Q: What does HSE06 give for CuSn₁₂Si₁₆P₃ in P1?
A: The calculated least direct gap is 0.36 eV and the calculated band gap with spin-orbit coupling is 0.24 eV.

Task: estimate the the study of adsorption in HSE06 (starting from r2SCAN+rVV10's structures) result for La₄SnTe₃(100) surface in I4/mmm.
Answer: adsorption energy of H by HSE06 0.16 eV

Q: What does RPBE give for Sc₆CoBi₂(101̄0) surface in P6̄2m?
A: The adsorption energy of N by RPBE is -2.79 eV.

Q: What does HSE06 give for SrAg₂SiS₄ in I4̄2m?
A: The calculated least direct gap is 2.34 eV and the calculated band gap with spin-orbit coupling is 1.73 eV.
When SrAg2SiS4 (I-42m) is measured, the band gap is 2.08 eV (tetragonal Ag2BaGeS4 type, powder, diffuse reflectance).

Q: What does HSE06 give for Cu₂CdSiO₄ in I4̄?
A: The energy of formation is -1.3 eV per atom.

Q: What does r2SCAN+rVV10 give for Cu₃InTe₄ in P4̄m2?
A: The shear modulus is 14 GPa and the Young's modulus is 40 GPa.

Task: estimate the r²SCAN result for YNb₃O₉ in C2/c.
Answer: energy of formation -3.0 eV per atom

Task: estimate the HSE06 result for LiCaMgSiN₃ in C2/m.
Answer: calculated band gap 4.2 eV
Measurements on LiCaMgSiN3 (C2/m) find a band gap of 4.6 eV (powder, doped, UV/vis reflectance edge).

Q: What does r²SCAN give for MnZn₈ in I4/mmm?
A: The volume is 14 Å³ per atom.

Q: What does the study of doping limits (r2SCAN, against HSE06's band edges) give for SrMgSi in Pnma?
A: The n-type doping limit below the conduction-band bottom is -0.59 eV and the p-type doping limit above the valence-band top is -0.65 eV.

Q: What does r²SCAN give for YCo₃Ni₂(303̄1) surface in P6/mmm?
A: The work function is 3.9 eV.

Task: estimate the HSE06 result for Cu₂InS₃ in Fdd2.
Answer: density 4.66 g/cm³ and energy above competing phases 58 meV/atom

Task: estimate the r²SCAN result for ordered BaZr₀.₁₂₅Ti₀.₈₇₅O₃(100) surface in I4mm.
Answer: adsorption energy of NH3 on a metal or metalloid ion -1.04 eV

Task: estimate the a calculation of effective masses (r2SCAN on HSE06's structure, without spin-orbit coupling) result for GaNbO₃ in C2/m.
Answer: holes' distance to the next band at their edge 0.86 eV

Task: estimate the r2SCAN+U result for the Vac_Cr⁰ defect in Fe₃CrV₄O₁₆ in P2/m.
Answer: change of the net moment by a vacancy 6 μB

Q: What does r²SCAN give for Sc₄Ga₃Si in Pmm2?
A: The density is 4.45 g/cm³, the energy above competing phases is 4 meV/atom, the cohesive energy is 4.39 eV/atom and the states at Fermi level is 0.71 per eV per atom.

Q: What does r²SCAN give for Pd₄Cu₅Ge in P1̄?
A: The volume is 13 Å³ per atom.

Q: What does a calculation of effective masses (r2SCAN on HSE06's structure, without spin-orbit coupling) give for Ho₃ScO₆ in R3̄?
A: The distance from the holes' edge to the other spin's is 0.00 eV.

Q: What does r2SCAN+rVV10 give for ordered Mg₀.₅Zn₀.₅Se(010) surface in Pmn2₁?
A: The surface energy is 0.5 J/m².

Q: What does r²SCAN give for the (110) surface of Sr8Fe3N8 in C2/m?
A: The work function is 2.2 eV.

Q: What does r²SCAN give for ordered CdSe₀.₈S₀.₂ in R3m?
A: The net moment is 0.0 μB per atom.

Q: What does r²SCAN give for Th₃P₂Te in P6₃/mmc?
A: The energy of formation is -1.6 eV per atom.

Q: What does r²SCAN give for the Pᵢ defect in zircon-type yttrium arsenate?
A: The volume that one added P atom takes up is 12.5 Å³ and the change of the cell's net moment with one P atom added is 1 μB.

Q: What does r²SCAN give for CsPt₄Ge₄ in I4/m?
A: The density is 10.78 g/cm³, the energy above competing phases is 26 meV/atom, the cohesive energy is 4.79 eV/atom and the states at Fermi level is 0.15 per eV per atom.